First-principles data

Experimentally, Si0.5Ge0.5 (diamond-type random alloy, Fd-3m) has a highest zone-centre phonon of 490 cm⁻¹ (film, 300 K, Raman scattering).
Q: What does GFN1-xTB (tight binding) give for zincblende SiGe [F-43m] (-0.5% biaxial strain in the (001) plane) (remark: without LO-TO splitting)?
A: The highest-frequency Γ mode without LO–TO splitting is 336 cm^-1.

Q: What does GFN1-xTB (tight binding) give for trigonal Ga2InAs3 [P3m1] (+0.8% biaxial strain in the (10-10) plane)?
A: The E(ε) − E(0) is 0.968 meV/atom and the average of the two in-plane principal stresses (tension taken as positive) is 0.804 GPa.

Q: What does PBE+D3(BJ) give for monoclinic PtHfSe4 [P2/m] (+1% uniaxial strain along [001])?
A: The E(ε) − E(0) is 0.425 meV/atom and the applied uniaxial stress (σ > 0 for tension) is 0.693 GPa.

In the lab, AlAgSe2 (chalcopyrite, I-42d) at ambient pressure shows a = 5.968, c = 10.77 Å (298 K) and a density of 5.07 g/cm³ (X-ray).
Q: What does DFT-PBE give for chalcopyrite AlAgSe2 (at 3 GPa)?
A: The a is 5.944 angstrom, the cell length c is 10.88 angstrom, the density ρ is 5.058 g/cm3, the ⟨d_NN⟩ is 2.450 angstrom, the shortest Al–X distance (X in the first shell) is 2.391 angstrom and the largest Al–ligand distance in the first coordination shell is 2.391 angstrom.

Task: estimate the PW91 result for ZrVC2 [R-3m].
Answer: mean atomic volume 10.9 Å³ per atom

Measurements on CeO2 (Fm-3m) find an electronic permittivity of 5.31 (fluorite).
Task: estimate the DFT-r2SCAN result for ceria (CeO2).
Answer: softest optical mode frequency at q = 0 (negative if unstable) 267.5 cm^-1 and mean electronic dielectric constant ε_∞ 6.936

Task: estimate the DFT-r2SCAN result for orthorhombic VTiGe2Si2 [F222].
Answer: ΔE_f -0.34 eV per atom

Q: What does PBE+U give for Li2Cr3NbO8 [Cc]?
A: The ΔE_f is -2.58 eV per atom.

Task: estimate the DFT-HSE06 result for monoclinic SnSi3O8 [C2] (on the lattice of GeSi3O8).
Answer: computed bandgap 5.39 eV

Q: What does SevenNet-0 (machine-learned potential) give for Ag2Au2SSe [Amm2]?
A: The softest optical mode frequency at q = 0 (negative if unstable) is 26.40 cm^-1.

Task: estimate the MACE-MPA-0 (machine-learned potential) result for orthorhombic Ti2HfBa3O9 [Amm2].
Answer: mean atomic volume 13.9 Å³ per atom

Task: estimate the PET-MAD-S 1.6 (machine-learned potential) result for orthorhombic Al3Ga3P5As [Pmm2].
Answer: G_VRH 46.61 GPa, Young's modulus (Voigt–Reuss–Hill average) 116.2 GPa, ν_VRH 0.246, Vickers hardness (empirical model) 7.038 GPa, longitudinal acoustic velocity (polycrystalline average) 6.324 km/s and isotropic aggregate V_S 3.669 km/s

Task: estimate the PET-OMat-S (machine-learned potential) result for In3AlGa2As6 [P31m].
Answer: elastic constant C44 25.58 GPa, ν_VRH 0.259, Vickers hardness (empirical model) 4.458 GPa, longitudinal acoustic velocity (polycrystalline average) 4.268 km/s, isotropic aggregate V_S 2.433 km/s and Debye temperature from elastic constants 269.5 K

Q: What does PET-OMAD-S (machine-learned potential) give for orthorhombic MoNbTi2Si4 [Pmm2] (remark: without LO-TO splitting)?
A: The highest-frequency Γ mode without LO–TO splitting is 436 cm^-1.

Task: estimate the DFT-PBE result for orthorhombic Sn2HfBa3O9 [Cmmm].
Answer: conduction-band effective mass 0.27 m0

Task: estimate the DFT-PBEsol result for a nanosheet of Ge2S3Se.
Answer: ⟨d_NN⟩ 2.425 angstrom, out-of-plane distance between the outermost atoms 2.925 angstrom, a 3.442 angstrom, lattice parameter b 5.951 angstrom and mean Ge-site bond distance (CN = 6) 2.441 angstrom

Task: estimate the PET-OMat-S (machine-learned potential) result for monoclinic PdCoFe2 [P2/m].
Answer: mean atomic volume 12.6 Å³ per atom

Task: estimate the DFT-PBE result for a sheet of NbTiS4 (on the lattice of NbWS4).
Answer: ⟨d_NN⟩ 2.445 angstrom, out-of-plane distance between the outermost atoms 3.117 angstrom and mean Ti-site bond distance (CN = 6) 2.441 angstrom

When unstrained WO3 (P21/c) is measured, the smallest direct gap is 3.5 eV (direct optical gap, photoelectrochemical).
Q: What does HSE06@PBE give for orthorhombic WO3 [Cmcm] (+2.4% biaxial strain in the (010) plane, other dimensions held)?
A: The computed min. direct gap is 2.981 eV.

As measured, unstrained BiSI (Pnma) has a smallest direct gap of 1.63 eV (room-temperature photoluminescence peak).
Task: estimate the DFT (LDA) result for demicheleite-(I) (BiSI) [Pnma] (-4.5% uniaxial strain along [100], other dimensions held).
Answer: computed min. direct gap 1.478 eV

In experiments on unstrained V2Mn2O7 (alpha, triclinic, P-1), the ordered moment is 5.19 μB (single crystal, for Mn, 4 K, single-crystal neutron diffraction refinement).
Q: What does vdW-DF give for beta-V2Mn2O7 [C2/m] (+2.4% uniaxial strain along [010], other dimensions held)?
A: The largest local magnetic moment (spin contribution) is 4.428 μB, the E(ε) − E(0) is 3.200 meV/atom and the applied uniaxial stress (σ > 0 for tension) is 3.189 GPa.

Task: estimate the DFT-PBE result for orthorhombic NiPdSi2 [Pmn21] (-4.5% uniaxial strain along [010], other dimensions held) (remark: doubtful).
Answer: E(ε) − E(0) 25.63 meV/atom

Task: estimate the Stillinger-Weber (force field) result for trigonal Zn3HgS2Te2 [P3m1].
Answer: mean atomic volume 25.4 Å³ per atom

In experiments on unstrained TiSrO3 (perovskite, Pm-3m), the smallest direct gap is 3.75 eV (ellipsometry).
Task: estimate the B3LYP result for cubic TiSrO3 [Pm-3m] (-1% uniaxial strain along [001]).
Answer: computed min. direct gap 3.912 eV

Experiment gives PbCsBr3 (Pnma) a hole mass of 0.26 m_e (angle-resolved photoelectron spectroscopy).
Task: estimate the SCAN result for cubic PbCsBr3 [Pm-3m].
Answer: directional harmonic mean hole mass ⟨1/m_h*⟩⁻¹ 0.162 m0

Q: What does rigid-ion Morse (force field) give for tetragonal SnZrSr2O6 [I4/m]?
A: The softest optical mode frequency at q = 0 (negative if unstable) is -45.39 cm^-1.

Experimentally, TiCdO3 (R-3) has a band gap of 4.0 eV (film, 151.04 nm, UV-Vis transmission).
Task: estimate the DFT-HSE06 result for ilmenite TiCdO3 [R-3].
Answer: computed bandgap 4.68 eV

Task: estimate the DFT-PBEsol result for trigonal InGa2P3 [P3m1].
Answer: ΔE_f -0.30 eV per atom

Task: estimate the DFT-PBE result for tetragonal Ni6FeMn [P4/mmm] (+1.5% biaxial strain in the (001) plane).
Answer: strain along the (001) plane normal -1.696 %

Q: What does HSE06@PBE give for NaLiS2 [P-6m2]?
A: The computed bandgap is 2.21 eV.

Q: What does DFT-HSE06 give for a sheet of SnSe (on the lattice of GeSe)?
A: The ionization energy is 4.38 eV.

Q: What does DFT-PBEsol give for orthorhombic CuSbF4 [Cmmm]?
A: The a is 6.941 angstrom, the lattice parameter b is 7.150 angstrom, the cell length c is 3.564 angstrom, the density ρ is 4.907 g/cm3, the ⟨d_NN⟩ is 2.148 angstrom and the largest Cu–ligand distance in the first coordination shell is 2.217 angstrom.